MgHgBe2Te4 (R3m) | DFT-HSE06 | atomic volume: 28.1 A^3/atom
InAlPAs (Cm) | MACE-MPA-0 (machine-learned potential) | atomic volume: 24.8 A^3/atom
TaW3Cu2 (Cmmm), -1.5% uniaxial strain along [010] | PET-MAD-S 1.6 (machine-learned potential) | atomic volume: 14.8 A^3/atom
Cs3AgGe4 (Pmmn) | DFT-r2SCAN | atomic volume: 37.0 A^3/atom
monoclinic ordered Cu2In0.5Al0.5 (C2/m) | DFT-PBEsol | atomic volume: 13.4 A^3/atom
monoclinic CCl3F3Si (C2/m), 1 GPa | r²SCAN+D4 | atomic volume: 18.9 A^3/atom; vs experimental value: CCl3F3Si (C2/m) at ambient pressure: volume 21.24 Å³/atom (diffraction)
orthorhombic ordered In0.25Al0.75P0.75Sb0.25 (Pmm2) | DFT-PBEsol | atomic volume: 23.6 A^3/atom
orthorhombic Al3B4P5As2 (Imm2), +1.5% (010) biaxial strain | rMS-RPBEl | atomic volume: 16.4 A^3/atom